DFT results

| compound | space group | case | method | remark | result | experiment |
|---|---|---|---|---|---|---|
| CoZnAl2 | Cmcm | - | r2SCAN | - | density 5.464 g/cm³; mean distance to the nearest neighbour 2.433 Å; lattice constant a 2.938 Å; lattice constant b 9.481 Å; lattice constant c 7.780 Å; mean distance from the Zn site to its 13 nearest neighbours 2.778 Å | - |
| Pt2CuAl | Pmmm | - | r2SCAN | - | density 14.51 g/cm³; mean distance to the nearest neighbour 2.633 Å; lattice constant a 2.842 Å; lattice constant b 3.422 Å; lattice constant c 5.654 Å; shortest distance from Pt to another atom 2.631 Å | - |
| Ta3TiCr2Pt2 | I4mm | - | r2SCAN | - | density 14.62 g/cm³; mean distance to the nearest neighbour 2.678 Å; lattice constant a 4.452 Å; lattice constant c 12.43 Å; mean distance from the Cr site to its 14 nearest neighbours 2.858 Å | - |
| Co3Cu5 | P4/mmm | - | PBEsol | - | density 9.332 g/cm³; mean distance to the nearest neighbour 2.445 Å; lattice constant a 2.445 Å; mean distance from the Cu site to its 12 nearest neighbours 2.501 Å | - |
| MgMn2SiO6 | R3 | - | r2SCAN | not the ground state | density 4.510 g/cm³; mean distance to the nearest neighbour 1.855 Å; lattice constant a 4.893 Å; lattice constant c 13.76 Å; mean distance from the Si site to its 6 nearest neighbours 1.801 Å | - |
| YSc2Ga2N5 | I4/mmm | - | r2SCAN | - | density 5.569 g/cm³; mean distance to the nearest neighbour 2.145 Å; lattice constant a 3.218 Å; lattice constant c 22.36 Å; mean distance from the Ga site to its 6 nearest neighbours 2.258 Å | - |
| InAlB2N4 | I-42m | - | HSE06 | - | density 5.102 g/cm³; mean distance to the nearest neighbour 1.738 Å; lattice constant a 4.065 Å; lattice constant c 8.642 Å; mean distance from the Al site to its 4 nearest neighbours 1.871 Å | - |
| Ca4BiTe2Br | Cccm | - | HSE06 | - | density 4.506 g/cm³; mean distance to the nearest neighbour 3.146 Å; lattice constant a 9.033 Å; lattice constant b 12.69 Å; lattice constant c 9.056 Å | - |
| FeSi (iron monosilicide) | P6/mmm | - | PBEsol | - | density 5.522 g/cm³; mean distance to the nearest neighbour 2.362 Å; lattice constant a 4.787 Å; lattice constant c 3.814 Å; mean distance from the Si site to its 6 nearest neighbours 2.368 Å | FeSi (cubic, P213): density 6.09 g/cm³ |
| In5CuSe6S2 | R3m | - | r2SCAN | - | density 5.660 g/cm³; mean distance to the nearest neighbour 2.539 Å; lattice constant a 7.882 Å; lattice constant c 19.23 Å; mean distance from the In site to its first shell of neighbours 2.710 Å | - |
| Mg4TiSnO8 | P-1 | - | r2SCAN | - | density 3.837 g/cm³; mean distance to the nearest neighbour 1.957 Å; lattice constant a 5.695 Å; lattice constant b 6.004 Å; lattice constant c 6.005 Å; mean distance from the Sn site to its 6 nearest neighbours 2.088 Å | - |
| Lu2C3N6 | C2/m | - | HSE06 | - | density 5.801 g/cm³; mean distance to the nearest neighbour 1.414 Å; lattice constant a 14.11 Å; lattice constant b 3.710 Å; lattice constant c 5.168 Å; β of the conventional cell 95.85 ° | - |
| Sn3Zn3Se5Te | P3m1 | - | r2SCAN | - | density 4.837 g/cm³; mean distance to the nearest neighbour 2.597 Å; lattice constant a 4.058 Å; lattice constant c 25.86 Å; mean distance from the Sn site to its 4 nearest neighbours 3.024 Å | - |
| LuYTl6 | P4/mmm | - | r2SCAN | - | density 11.81 g/cm³; mean distance to the nearest neighbour 3.320 Å; lattice constant a 4.710 Å; lattice constant c 9.442 Å; mean distance from the Tl site to its 12 nearest neighbours 3.333 Å | - |
| Zr2TiSnS8 | P-3m1 | - | rev-vdW-DF2 | - | density 3.864 g/cm³; mean distance to the nearest neighbour 2.539 Å; lattice constant a 3.604 Å; lattice constant c 23.13 Å; mean distance from the Sn site to its 6 nearest neighbours 2.572 Å | - |
| MgCrCo2B4 | Pmmm | - | PBEsol | - | density 5.579 g/cm³; mean distance to the nearest neighbour 1.953 Å; lattice constant a 2.839 Å; lattice constant b 2.934 Å; lattice constant c 8.482 Å; mean distance from the Co site to its 6 nearest neighbours 2.063 Å | - |
| Mg3SnSe2Te2 | R3m | - | r2SCAN | - | density 5.016 g/cm³; mean distance to the nearest neighbour 2.869 Å; lattice constant a 4.122 Å; lattice constant c 40.82 Å; mean distance from the Mg site to its 6 nearest neighbours 2.880 Å | - |
| CaSc2In4 | I4/mmm | - | r2SCAN | - | density 5.634 g/cm³; mean distance to the nearest neighbour 3.046 Å; lattice constant a 7.440 Å; lattice constant c 6.275 Å; mean distance from the Sc site to its 10 nearest neighbours 3.112 Å | - |
| Ga6AsP5 | C222 | - | r2SCAN | - | density 4.350 g/cm³; mean distance to the nearest neighbour 2.367 Å; lattice constant a 5.485 Å; lattice constant b 16.45 Å; lattice constant c 5.486 Å; mean distance from the P site to its 4 nearest neighbours 2.365 Å | - |
| YTiGe | I4/mmm | - | r2SCAN | - | density 5.472 g/cm³; mean distance to the nearest neighbour 2.841 Å; lattice constant a 4.060 Å; lattice constant c 15.42 Å; mean distance from the Ti site to its 8 nearest neighbours 2.821 Å | a = 4.049, c = 15.258 Å (diffraction) |
| Pb2SnCdTe4 | R3m | R3m order with 30% unlike pairs | r2SCAN | - | density 7.390 g/cm³; mean distance to the nearest neighbour 3.160 Å; lattice constant a 4.516 Å; lattice constant c 88.24 Å | - |
| MgCd7SeTe7 | Pmm2 | - | HSE06 | - | density 5.402 g/cm³; mean distance to the nearest neighbour 2.790 Å; lattice constant a 4.596 Å; lattice constant b 9.199 Å; lattice constant c 12.97 Å; mean distance from the Mg site to its 4 nearest neighbours 2.735 Å | - |
| Ba2MnB2O6 | C2/m | opposite spins on successive (001) layers | r2SCAN | - | density 5.216 g/cm³; mean distance to the nearest neighbour 1.705 Å | - |
| AlBNAs | P3m1 | - | r2SCAN | - | density 4.062 g/cm³; mean distance to the nearest neighbour 1.892 Å; lattice constant a 3.085 Å; lattice constant c 18.86 Å; mean distance from the As site to its first shell of neighbours 2.335 Å | - |
| LuKO2 | R-3m | - | r2SCAN | - | density 5.732 g/cm³; mean distance to the nearest neighbour 2.301 Å; lattice constant a 3.417 Å; lattice constant c 21.15 Å; mean distance from the K site to its 2 nearest neighbours 2.423 Å | - |
| In2BiS | R-3m | - | r2SCAN | - | density 7.381 g/cm³; mean distance to the nearest neighbour 2.935 Å; lattice constant a 4.153 Å; lattice constant c 21.27 Å; mean distance from the S site to its 6 nearest neighbours 2.885 Å | - |
| Y2Al3InN6 | P1 | - | PBEsol | - | density 4.744 g/cm³; mean distance to the nearest neighbour 1.976 Å; lattice constant a 5.659 Å; lattice constant b 5.776 Å; lattice constant c 5.862 Å; mean distance from the Y site to its 4 nearest neighbours 2.241 Å | - |
| Au2InGaS4 | P2221 | - | PBEsol | - | density 6.628 g/cm³; mean distance to the nearest neighbour 2.389 Å; lattice constant a 5.672 Å; lattice constant b 11.10 Å; lattice constant c 5.623 Å; mean distance from the Ga site to its 4 nearest neighbours 2.306 Å | - |
| VTi2Si3C6 | P3m1 | - | r2SCAN | - | density 3.658 g/cm³; mean distance to the nearest neighbour 1.922 Å; lattice constant a 3.166 Å; lattice constant c 15.85 Å; mean distance from the V site to its 4 nearest neighbours 1.954 Å | - |
| CuAs2PtO6 | R3 | - | PBEsol | - | density 6.604 g/cm³; mean distance to the nearest neighbour 1.903 Å; lattice constant a 5.479 Å; lattice constant c 14.64 Å; mean distance from the As site to its 6 nearest neighbours 2.298 Å | - |
| Zn2SnPbAs2Sb2 | Fmm2 | - | r2SCAN | - | density 6.071 g/cm³; mean distance to the nearest neighbour 2.583 Å | - |
| InSn3 | I-42d | - | r2SCAN | - | density 7.140 g/cm³; mean distance to the nearest neighbour 3.029 Å; lattice constant a 8.309 Å; lattice constant c 6.346 Å; mean distance from the In site to its 6 nearest neighbours 3.105 Å | - |